{"compound": "ZnGeN2", "space_group": "P3m1", "method": "PET-OMat-S (machine-learned potential)", "atomic volume [A^3/atom]": 12.0, "measured": "ZnGeN2 (Pna21): volume = 11.40 Å³/atom (diffraction)"}
{"compound": "Al2Ga2O8Sn", "space_group": "C2/m, No. 12", "system": "(100) in-plane biaxial strain of +1%", "method": "r2SCAN meta-GGA", "atomic volume [A^3/atom]": 11.2}
{"compound": "AgC2FeO6", "space_group": "R-3, No. 148", "system": "[0001] axis strained uniaxially by -1%", "method": "DFT (PBE)", "remark": "not the ground state", "atomic volume [A^3/atom]": 11.2}
{"compound": "T2-phase NaNbO3", "method": "RPBE", "remark": "doubtful: it includes the strain energy of another functional's geometry", "energy relative to the Pm-3m phase [meV per atom]": 5.05}
{"compound": "ordered HfSeTe0.25S0.75", "system": "isolated sheet", "method": "HSE06 hybrid DFT", "computed minimum vertical band gap [eV]": 1.057}
{"compound": "HfC", "space_group": "P63mc", "method": "PET-MAD-S 1.6 (machine-learned potential)", "remark": "doubtful: the cell is unstable against strain in DFT", "second-order elastic constant C44 [GPa]": 106.2}
{"compound": "Cs2AuBiBr6", "space_group": "P4/mmm", "method": "DFT (PBEsol)", "remark": "doubtful", "electronic density of states near the Fermi level (within about 0.2 eV) [states/eV per atom]": 0.149}
{"compound": "ordered Sc0.875Ga0.125N", "space_group": "P-6m2, No. 187", "method": "PET-OMAD-S (machine-learned potential)", "remark": "without LO-TO splitting", "ω_max(Γ) [cm^-1]": 675}
{"compound": "F6MnNaV", "space_group": "P42nm, No. 102", "method": "LAK", "largest local magnetic moment (spin contribution) [μ_B]": 4.602}
{"compound": "Cr2CuGaSe6", "space_group": "R3, No. 146", "system": "+1% strain along the [0001] axis, no transverse cell relaxation", "method": "HSEsol", "largest local magnetic moment (spin contribution) [μ_B]": 3.083}
{"compound": "ReSSe", "space_group": "P-6m2", "method": "PBE+D3(BJ)", "atomic volume [A^3/atom]": 17.8}
{"compound": "rock-salt CV", "system": "(001) in-plane biaxial strain of -1.6%", "method": "PET-MAD-S 1.6 (machine-learned potential)", "remark": "without LO-TO splitting", "ω_max(Γ) [cm^-1]": 569}
{"compound": "Li2VNbO6", "space_group": "Fm-3m", "method": "LDA+U", "remark": "doubtful", "mh* (harmonic average over directions) [m₀]": 1.594}
{"compound": "InPtSn", "space_group": "P-4m2, No. 115", "method": "PET-OMat-S (machine-learned potential)", "atomic volume [A^3/atom]": 22.9}
{"compound": "InGa3TeSe3", "space_group": "P3m1", "system": "+1.5% biaxial strain in the (0001) plane", "method": "r²SCAN+rVV10", "atomic volume [A^3/atom]": 27.8}
{"compound": "O3SiZn", "space_group": "C2/m, No. 12", "system": "(010) in-plane biaxial strain of -2.4%", "method": "vdW-DF2", "ΔE vs. the undeformed cell [meV per atom]": 14.13, "mean in-plane stress (negative in compression) [GPa]": -9.159}